With r2SCAN meta-GGA, we obtain for trigonal Si5Sn (P3m1) ((0001)-plane biaxial strain: -1.2%) (remark: without LO-TO splitting) a highest zone-center phonon frequency of 498 cm-1.
As measured, O2Sn (P42/mnm) has a highest zone-centre phonon of 779.2 cm⁻¹ (rutile, powder, Raman). With DFT (PBEsol), we obtain for rutile O2Sn (P42/mnm) (remark: without LO-TO splitting) a highest zone-center phonon frequency of 733 cm-1.
Measurements on O3PbTi (tetragonal, P4mm) find a highest zone-centre phonon of 794 cm⁻¹ (single crystal, A1(LO3) mode, Raman). Calculations on cubic perovskite O3PbTi with DFT (PBE) (remark: without LO-TO splitting) yield a highest zone-center phonon frequency of 460 cm-1.
Calculations on half-Heusler FeNbSb with DFT (PBEsol) (remark: without LO-TO splitting) yield a highest zone-center phonon frequency of 274 cm-1.
With SevenNet-l3i5 (machine-learned potential), we obtain for cubic NdO6PbTaZn (F-43m) (remark: without LO-TO splitting) a highest zone-center phonon frequency of 813 cm-1.
Calculations on orthorhombic HORb (Cmcm) (+2% biaxial (001) strain at constant perpendicular cell length) with revPBE (remark: doubtful: it relaxed to a cell whose proportions differ from the given one's by over 8%; without LO-TO splitting) yield a highest zone-center phonon frequency of 3603 cm-1.
With GFN1-xTB (tight binding), we obtain for wurtzite AlP (P63mc) (remark: without LO-TO splitting) a highest zone-center phonon frequency of 372 cm-1.
In experiments on unstrained NbP (non-centrosymmetric body-centred tetragonal (NbAs type), I41md), the highest zone-centre phonon is 389.2 cm⁻¹ (single crystal, 300 K, polarized micro-Raman). Calculations on NbP (I41md) (+1.5% uniaxial strain along [001]) with DFT (PBEsol) (remark: without LO-TO splitting) yield a highest zone-center phonon frequency of 387 cm-1.
With DFT (PBEsol), we obtain for CdHgSSe (P3m1) (remark: without LO-TO splitting) a highest zone-center phonon frequency of 257 cm-1.
With r2SCAN meta-GGA, we obtain for monoclinic ordered Sn0.125Si0.875C (Pm) (under +6.75% shear between [010] and [001]) (remark: without LO-TO splitting) a highest zone-center phonon frequency of 927 cm-1.
Calculations on In3AlGa2P6 (P31m) with DFT (PBE) (remark: without LO-TO splitting) yield a highest zone-center phonon frequency of 398 cm-1.
Calculations on a two-dimensional crystal of BN (isotropic in-plane strain of +1.5%) with GFN1-xTB (tight binding) (remark: without LO-TO splitting) yield a highest zone-center phonon frequency of 1167 cm-1.
Calculations on rhombohedral AgAlCo (R3m) with SevenNet-l3i5 (machine-learned potential) (remark: without LO-TO splitting) yield a highest zone-center phonon frequency of 404 cm-1.
Calculations on In3GaSe2S2 (P3m1) (-2% biaxial strain in the (0001) plane) with PET-OMat-S+D3(BJ) (machine-learned potential) (remark: without LO-TO splitting) yield a highest zone-center phonon frequency of 292 cm-1.
As measured, unstrained InS (Pnnm) has a highest zone-centre phonon of 317.6 cm⁻¹ (single crystal, 300 K, Raman scattering). Calculations on orthorhombic InS (Pnnm) ((100)-plane biaxial strain: +2.4%) with DFT (PBE) (remark: without LO-TO splitting) yield a highest zone-center phonon frequency of 308 cm-1.
In the lab, unstrained GeSe (gamma, hexagonal layered, P63mc) shows a highest zone-centre phonon of 269 cm⁻¹ (Raman spectroscopy). With rVV10, we obtain for orthorhombic GeSe ((100)-plane biaxial strain: +1%) (remark: without LO-TO splitting) a highest zone-center phonon frequency of 211 cm-1.
Calculations on orthorhombic Al5As6In (Pmm2) with SevenNet-0 (machine-learned potential) (remark: without LO-TO splitting) yield a highest zone-center phonon frequency of 333 cm-1.
In experiments on Si0.5Ge0.5 (diamond-type random alloy, Fd-3m), the highest zone-centre phonon is 490 cm⁻¹ (film, 300 K, Raman scattering). Calculations on tetragonal ordered Si0.5Ge0.5 (I-4m2) ((001)-plane biaxial strain: -0.8%) with PET-OMAD-S (machine-learned potential) (remark: without LO-TO splitting) yield a highest zone-center phonon frequency of 472 cm-1.
In experiments on unstrained O2Si (P42/mnm), the highest zone-centre phonon is 966.2 cm⁻¹ (Raman). With PET-OMat-S (machine-learned potential), we obtain for hexagonal O2Si (P6422) ((0001)-plane biaxial strain: +1.5%) (remark: without LO-TO splitting) a highest zone-center phonon frequency of 1149 cm-1.
Calculations on orthorhombic CaO6PbTi2 (Cmcm) with MACE-MPA-0 (machine-learned potential) (remark: without LO-TO splitting) yield a highest zone-center phonon frequency of 767 cm-1.
Calculations on monoclinic Ge2PbS5Si (Cm) with MACE-MPA-0 (machine-learned potential) (remark: without LO-TO splitting) yield a highest zone-center phonon frequency of 379 cm-1.
With GFN1-xTB (tight binding), we obtain for orthorhombic ordered Ge0.375Si0.625 (Pmm2) ((001)-plane biaxial strain: +4.5%) (remark: without LO-TO splitting) a highest zone-center phonon frequency of 389 cm-1.
With DFT (PBE), we obtain for trigonal GaIn2NSb2 (P3m1) (remark: without LO-TO splitting) a highest zone-center phonon frequency of 473 cm-1.
With GFN1-xTB (tight binding), we obtain for trigonal Ge4PbSi3 (P3m1) (remark: without LO-TO splitting) a highest zone-center phonon frequency of 357 cm-1.
Calculations on trigonal Ge3Si2Sn (P3m1) (+0.5% [0001] uniaxial strain) with SevenNet-l3i5 (machine-learned potential) (remark: without LO-TO splitting) yield a highest zone-center phonon frequency of 332 cm-1.
With PET-MAD-S 1.6 (machine-learned potential), we obtain for monoclinic GaIn4N6Sc (Cm) (remark: without LO-TO splitting) a highest zone-center phonon frequency of 622 cm-1.
In experiments on AgBr (Fm-3m), the highest zone-centre phonon is 79 cm⁻¹ (290 K, far-infrared reflection). Calculations on AgBr (F-43m) with DFT (PBEsol) (remark: without LO-TO splitting) yield a highest zone-center phonon frequency of 115 cm-1.
With MACE-MPA-0 (machine-learned potential), we obtain for MgZn2HgSe4 (Pmm2) (+1% biaxial strain in the (001) plane) (remark: without LO-TO splitting) a highest zone-center phonon frequency of 276 cm-1.
Experimentally, BaF2 (Fm-3m) has a highest zone-centre phonon of 240.9 cm⁻¹ (fluorite, single crystal, 300 K, Raman spectroscopy). With r²SCAN+D3(BJ), we obtain for frankdicksonite (BaF2) (remark: doubtful; without LO-TO splitting) a highest zone-center phonon frequency of 250 cm-1.
Calculations on orthorhombic AsCd3P (Cmme) with PET-MAD-S 1.6 (machine-learned potential) (remark: without LO-TO splitting) yield a highest zone-center phonon frequency of 260 cm-1.
With PET-OMat-S+D3(BJ) (machine-learned potential), we obtain for CuInF4 (C2/m) (remark: without LO-TO splitting) a highest zone-center phonon frequency of 454 cm-1.
Experimentally, TaAs2 (C2/m) has a highest zone-centre phonon of 286 cm⁻¹ (by Raman scattering, on a single crystal). With DFT (PBEsol), we obtain for TaAs2 (C2/m) (remark: without LO-TO splitting) a highest zone-center phonon frequency of 281 cm-1.